First-principles data

r2SCAN predicts that yttrium orthovanadate (YVO$_{4}$) in I4$_{1}$/amd, No. 141 has a unit-cell edge length a of 7.130 angstrom, a unit-cell parameter c of 6.296 angstrom, a density of 4.229 g/cm3, an average nearest-neighbour interatomic distance of 1.810 angstrom and an average nearest-neighbor distance around Y (CN = 8) of 2.370 angstrom. Experiment gives it a = 7.119, c = 6.293 Å (zircon type, X-ray diffraction) and a density of 4.25 g/cm³ (zircon type, synthetic). OFR2 predicts that PtRhCu$_{2}$ in Cmmm, No. 65 has a density of states within about 0.2 eV of the Fermi energy of 1.419 states/eV per atom and an average electron speed at the Fermi level of 2.725 10⁵ m/s. PET-OMat-S (machine-learned potential) predicts that RbScGeBr$_{3}$Cl$_{3}$ in P1, No. 1 has a polycrystalline transverse sound velocity of 1.267 km/s and a θ$_{D}$^el of 129.3 K. PBEsol predicts that ZrVRu$_{2}$ in P4/mmm, No. 123 has a mean atomic volume of 15 Å³/atom. PBEsol predicts that Cs4Au2PAs in Amm2 has a mean atomic volume of 34 Å³/atom. vdW-DF3-opt1 predicts that antimony triselenide (Sb$_{2}$Se$_{3}$) in P$\bar{3}$m1, No. 164 has a mean atomic volume of 27 Å³/atom. When Sb2Se3 (Pnma) is measured, the volume is 26.92 Å³/atom (diffraction). HSE06 gives CuGePS in R3m, No. 160 (on the lattice of CuGePSe) (remark: doubtful) a calculated VBM–CBM gap of 0.3 eV. SevenNet-0 (machine-learned potential) predicts that rhombohedral double perovskite Ba$_{2}$BiSbO$_{6}$ (at 2 GPa) has a mean atomic volume of 16 Å³/atom. When Ba2BiSbO6 (R-3) at ambient pressure is measured, the volume is 15.66 Å³/atom (diffraction). rVV10 predicts that BiGaTe3 in Cmc21 has a formation energy of -0.2 eV/atom. HSE06 gives KNaCu$_{2}$TeSe in C2/m, No. 12 a density of 4.461 g/cm3, an average nearest-neighbour interatomic distance of 2.731 angstrom, a unit-cell edge length a of 19.74 angstrom, a b of 4.311 angstrom, a unit-cell parameter c of 7.472 angstrom and a β angle of the conventional unit cell of 112.1 °. PET-MAD-S 1.6 (machine-learned potential) predicts that NaBeAs in P$\bar{6}$m2, No. 187 has a G$_{H}$ of 33.18 GPa, an isotropic Young's modulus in the Voigt–Reuss–Hill (VRH) scheme of 79.81 GPa, a second-order elastic constant C$_{11}$ of 159.7 GPa, a second-order elastic constant C$_{12}$ of 32.67 GPa, a second-order elastic constant C$_{13}$ of 1.59 GPa and a second-order elastic constant C$_{33}$ of 63.39 GPa. HSE06 predicts that open-framework Si (Si24) in Cmcm (+0.8% uniaxial strain along [010]) has a calculated VBM–CBM gap of 1.1 eV. When unstrained Si (orthorhombic o-Si24 (CAS zeolite type), Cmcm) is measured, the band gap is 1.3 eV (quasidirect, approximate). PBEsol gives SrAgCuGe$_{2}$ in I$\bar{4}$m2, No. 119 a formation energy of -0.4 eV/atom. WC predicts that LiNbRhGa in F$\bar{4}$3m, No. 216 has a directionally averaged hole effective mass (harmonic mean) of 0.259 m_e. HISS gives TiCuAl in Imma a calculated VBM–CBM gap of 0.0 eV. HSE06 predicts that ScPd$_{2}$Sb in I4/mmm, No. 139 has a calculated VBM–CBM gap of 0.0 eV. HSE06+BSE predicts that ScTlGeBr6 in No. 149 (on the lattice of ScTlGeCl6) has a binding energy E$_{bind}$ of the lowest momentum-direct exciton of 0.582 eV, a lowest bright exciton energy of 2.659 eV and a refractive index n at 589 nm with electron-hole interaction of 2.635. PBEsol predicts that Gd2BiO2 in I4/mmm (+1% uniaxial strain along [001], other dimensions held) has an average nearest-neighbour interatomic distance of 2.507 angstrom, a minimum first-shell distance around Gd of 2.245 angstrom and a distance from Gd to its farthest first-shell neighbor of 2.245 angstrom. HSE06+D3(BJ) predicts that Sr2CuZn in R3m (on the lattice of Ba2CuZn) (remark: doubtful: differences from other cells or methods may come from unequal k-meshes, smearings or other settings; without LO-TO splitting) has a top zone-centre optical mode of 149 cm⁻¹. N12 gives Ga$_{4}$B$_{2}$As$_{3}$Sb$_{3}$ in P3m1, No. 156 (+1.5% biaxial strain in the (0001) plane) a mean atomic volume of 23 Å³/atom. PBEsol predicts that Cs$_{2}$Ge$_{2}$O$_{3}$ in R$\bar{3}$m, No. 166 (remark: without LO-TO splitting) has a top zone-centre optical mode of 622 cm⁻¹. r²SCAN+D3(BJ)-ATM gives Sc$_{2}$ZrGaN in P4/mmm, No. 123 a mean atomic volume of 17 Å³/atom. MACE-MPA-0+D3(BJ) (machine-learned potential) predicts that Al$_{2}$Ga$_{2}$SbAs$_{3}$ in Pmm2, No. 25 (+0.75% biaxial strain in the (001) plane) (remark: without LO-TO splitting) has a top zone-centre optical mode of 344 cm⁻¹. PBEsol predicts that Ca$_{2}$AlGaTa$_{2}$O$_{10}$ in C2, No. 5 has a formation energy of -2.9 eV/atom. PBEsol+D3(BJ) predicts that Ga$_{2}$AlNP$_{2}$ in I$\bar{4}$m2, No. 119 (remark: doubtful: it includes the strain energy of another functional's geometry) has a formation energy of -0.3 eV/atom. HSE06 predicts that Sc$_{6}$SiGeC$_{2}$ in Fm$\bar{3}$m, No. 225 has a longitudinal wave speed c$_{L}$ in a polycrystal of 8.015 km/s, a polycrystalline transverse sound velocity of 5.040 km/s and a θ$_{D}$^el of 639.4 K. r²SCAN+SOC predicts that Sc$_{6}$Zn$_{2}$HgAl$_{3}$ in Cmmm, No. 65 has a mean atomic volume of 19 Å³/atom. PBEsol gives TaTiB$_{4}$ in Pmmm, No. 47 (1 + 1 superlattice) a mean atomic volume of 9 Å³/atom. r²SCAN+rVV10 predicts that rhombohedral graphite (carbon) in R$\bar{3}$m, No. 166 (+1.12% shear strain between [1-100] and [11-20]) has a strain energy per atom of 1.575 meV per atom and a τ$_{shear}$ of 5.163 GPa. HSE06 gives Ga$_{3}$AlBAs$_{5}$ in R3m, No. 160 (on the lattice of Ga3AlBP5) a calculated VBM–CBM gap of 1.1 eV. mBEEF gives CaAuAs in P$\bar{6}$m2, No. 187 a density of states within about 0.2 eV of the Fermi energy of 0.241 states/eV per atom and an average electron speed at the Fermi level of 4.554 10⁵ m/s. vdW-DF3-opt1 predicts that Y$_{4}$Se$_{3}$SCl$_{4}$ in Fmm2, No. 42 (+2.25% shear strain between [100] and [001]) has a strain energy per atom of 0.286 meV per atom and a τ$_{shear}$ of 0.147 GPa.